Compound; Space group; System; Theory; Calculated Eg [eV]; experiment
alpha-CdSO₄; -; -4.5% [001] uniaxial strain, lateral dimensions fixed; GLLB-SC; 5.8; -
W₄Se₇Te; P3m1; (0001) in-plane biaxial strain of +3%; optB88-vdW; 0.3; -
Al₂Ga₂PSb₃; Pm; +2.25% biaxial strain in (001), no Poisson relaxation; PBE0; 1.0; -
GeBiSb₃S₇; P3m1; -; optB86b-vdW; 0.5; -
MoWSb2; P-3m1; on the lattice of CrWSb2; DFT-r2SCAN; 0.0; -
MoWO₄; P6̄m2; (0001) in-plane biaxial strain of -1%; optB88-vdW; 0.6; -
SnTiTe4; P-3m1; at 4.5 GPa; r2SCAN+rVV10; 0.0; -
HfV4C2N3; R3m; at 8 GPa; DFT-PBE; 0.0; -
Ga₂NaKTe₄; I422; uniaxially strained by +2% along [110]; WC; 0.3; -
AlGa₃As₄; P3m1; uniaxially strained by +3.6% along [0001]; PBE0; 1.7; Ga0.75Al0.25As (alloy, F-43m): band gap 1.81 eV (film, 300 K, direct, reflectivity)
ferroelectric orthorhombic ZrO₂; -; -; DFT-HSE06; 5.6; ZrO2 (P21/c): band gap 5.5 eV
Cu₄Ni₂Co; Imm2; uniaxially strained by +1.5% along [010]; DFT-PBE; 0.0; -